Calculated properties

crystal, symmetry, system, functional, remark, result, expt.
ilmenite-type MgO₃Ti, -, at 2.5 GPa, PET-OMAD-S (machine-learned potential), -, elastic constant C44 86.07 GPa; VRH Poisson's ratio 0.285; longitudinal acoustic velocity (polycrystalline average) 8.685 km/s; shear sound speed (polycrystalline) 4.759 km/s; elastic Debye temperature θD 732.1 K, "MgO3Ti (R-3) at ambient pressure: Debye temperature 687 K (from elastic constants, from the density and sound velocities measured by Liebermann); MgO3Ti (ilmenite structure, R-3) at ambient pressure: longitudinal speed of sound 8.38 km/s (polycrystal), transverse speed of sound 4.49 km/s (polycrystal)"
B2 CoAl, Pm-3m, -, rev-vdW-DF2, -, "electronic density of states near the Fermi level (within about 0.2 eV) 0.436 states/eV per atom; average Fermi velocity 3.147 10⁵ m/s; direction-averaged Drude plasma frequency 4.005 eV; product of resistivity and electron mean free path, averaged over directions 17.14 10⁻¹⁶ Ω m²", -
GaSb-I, -, -1% biaxial strain in the (001) plane, PBE+SOC, -, average volume per atom 29.7 Å3/atom, -
NaCl-type CdSe, -, -, PBE+D3, -, ΔHf -0.53 eV/atom, "CdSe (α, P63mc): formation enthalpy -142.6 kJ/mol (298.15 K, Knudsen/torsion effusion)"
2H-MoSSe, -, -, rev-vdW-DF2, -, lowest optical-branch frequency at the BZ center (negative for an imaginary mode) 28.29 cm⁻¹; average lattice thermal conductivity at 300 K 39.84 W/(m·K); lattice contribution to the thermal conductivity normal to the c axis at 300 K 57.95 W/(m·K); lattice contribution to the c-axis thermal conductivity at 300 K 3.617 W/(m·K); mean κ_lat of the monoisotopic crystal at T = 300 K 45.12 W/(m·K), -
3R-CuGaO₂, -, +2.4% uniaxial strain along [0001], HSEsol, -, calculated energy gap 2.26 eV, "unstrained CuGaO2 (R-3m): band gap 2.55 eV (powder, optical absorption)"
ScInGaN3, P3m1, +2.25% biaxial strain in the (0001) plane, PET-MAD-S 1.6+D3(BJ) (machine-learned potential), -, E(ε) − E(0) 16.53 meV per atom; mean biaxial stress (tension positive) 10.34 GPa, -
AlAs₂In₂Sb, #119, -, HSE06, -, calculated Eg^dir 0.784 eV, -
zinc blende SZn, #216, -, PBE+D3, -, CBM effective mass 0.18 mₑ, "electron mass 0.34 m_e (zincblende, average mass at zone centre)"
zinc blende GaP, -, on the lattice of AlP, PBE, -, hole effective mass (harmonic mean over directions) 0.193 mₑ, "unstrained GaP (zincblende, F-43m): hole mass 0.5 m_e (300 K)"
fcc Cu, -, +1% uniaxial strain along [111], PBEsol, -, "electronic density of states near the Fermi level (within about 0.2 eV) 0.299 states/eV per atom; average Fermi velocity 10.86 10⁵ m/s; direction-averaged Drude plasma frequency 9.057 eV; ħω_p,ab 9.065 eV; Drude ħω_p (c-axis component) 9.042 eV; product of resistivity and electron mean free path, averaged over directions 6.545 10⁻¹⁶ Ω m²", "unstrained Cu (Fm-3m): plasma energy 9.3 eV (bulk, Drude parameter), plasma energy 9.04 eV (unscreened Drude value), plasma energy 9.3 eV (optical constants)"
B1 CdS, -, -, r²SCAN+D4, -, energy relative to wurtzite 58.05 meV per atom, -
H₂Sc, #225, on the lattice of LuH2, PBEsol, without LO-TO splitting, maximum zone-center phonon frequency (no LO-TO splitting) 1045 cm⁻¹, -
C₂NbTi, #123, -, r2SCAN, -, electronic density of states near the Fermi level (within about 0.2 eV) 0.303 states/eV per atom; average Fermi velocity 6.675 10⁵ m/s, -
MgCu2-type Al₂Sr, -, -, PBEsol, -, intrinsic resistivity at 300 K 17.6 micro-ohm cm, -
GaAlN2, R3m, "+1% uniaxial strain along [1-100], other dimensions held", mBJ, -, calculated energy gap 3.65 eV, -